NaInRe2O8 (I-4, no. 82), N(O) defect (site 2 of 2), site fraction 1/16 by DFT (PBEsol) => unit-cell parameter a 5.257 Å, cell length c 11.78 Å, average distance from the dopant atom to the nearest neighboring atom 1.738 Å, lattice volume change on a per-atom basis -13.29 %
Be2YN2Br (P-6m2) by LAK (remark: doubtful) => average DOS within approximately ±0.4 eV of the Fermi level 0.194 states/eV per atom
Ag2CuSn (Pmn2_1, no. 31) by optB88-vdW (remark: doubtful: it includes the strain energy of another functional's geometry) => heat of formation 0.1 eV atom⁻¹
(110) Heusler MnCo2Si surface, d_slab = 3.9 Å by DFT (PBEsol) => net magnetic moment μ 1.1 μ_B/atom
Rb2BrI (P4/mmm, no. 123), Se(I) defect, site fraction 1/8 by DFT (PBEsol) => ΔE_sub 2.7 eV
InGaSSe (P-3m1, no. 164) by HSEsol => calculated minimum direct energy gap 1.385 eV
(110) zinc-blende SnGe surface, 6.5 Å thick hydrogen-passivated film by DFT (PBEsol) => E_vac − E_VBM 4.6 eV
(100) Sr3Hg2 surface (P4/mbm, no. 127), d_slab = 9.1 Å by r2SCAN+SOC => vacuum work function 2.8 eV
(111) Au surface, d_slab = 11.8 Å by DFT (PBEsol) => γ_surf 1.0 J m⁻²; vs experiment: Au (fcc, Fm-3m): mean surface energy = 1.4 J/m²
La2Sb (I4/mmm, no. 139) by SevenNet-0 (machine-learned potential) => volume per atom 33 Å3/atom; vs experiment: volume = 32.32 Å³/atom (diffraction)
(10-10) CoNi2Si6 surface (P-3m1, no. 164), d_slab = 9.8 Å by vdW-DF (remark: doubtful: it includes the strain energy of another functional's geometry) => γ_surf 1.3 J m⁻²
(100) AgAl3 surface (C2/m, no. 12), d_slab = 4.8 Å by DFT (PBE) => γ_surf 0.7 J m⁻²
Li8TiO6 (P63cm), neutral F interstitial, 30-atom cell by DFT (PBEsol) => largest host-atom relaxation distance 1.835 Å
NiCdZnSn (P3m1, no. 156) by DFT (PBEsol) => B0 78 GPa
WSiC2 (R3m), P substituting for C (3-fold site), 12.5% P by DFT (PBE) => average DOS within approximately ±0.4 eV of the Fermi level 0.447 states/eV per atom
(101) Bi2O2S surface (I4/mmm, no. 139), d_slab = 11.1 Å by DFT (r2SCAN) => CBM depth below vacuum 2.9 eV
Fe2VN3 (P3m1, no. 156), Nb(V) defect, site fraction 1/4 by DFT (PBEsol) (remark: doubtful) => average DOS within approximately ±0.4 eV of the Fermi level 0.719 states/eV per atom
TaWMo (Fmm2), (100) surface, 7.9 Å film by DFT (PBE) => vacuum work function 4.1 eV
Mo4SSe4Te3 (Pm, no. 6) by rev-vdW-DF2 => mh* (harmonic average over directions) 1.428 m_0
WMo2Si6 (C222, no. 21) by PET-OMat-S (machine-learned potential) => frequency of the lowest Γ-point optical mode (negative values denote imaginary frequencies) 156.6 cm-1
(11-20) Al3PAs2 surface (P3m1, no. 156), d_slab = 7.9 Å by DFT (r2SCAN) (remark: doubtful: it includes the strain energy of another functional's geometry) => γ_surf 0.9 J m⁻²
LiSbSeS (Cc, no. 9) by LAK (remark: doubtful: it includes the strain energy of another functional's geometry) => alloy formation enthalpy from the C2/c parent compounds LiSbS2 and LiSbSe2 -14.46 meV per atom
Mg3SSe2 (P-3m1, no. 164) by LAK (remark: doubtful: it includes the strain energy of another functional's geometry) => heat of formation -1.4 eV atom⁻¹
GeAs (I4mm), (100) surface, 16.8 Å film by WC (remark: doubtful) => average DOS within approximately ±0.2 eV of the Fermi level 0.383 states/eV per atom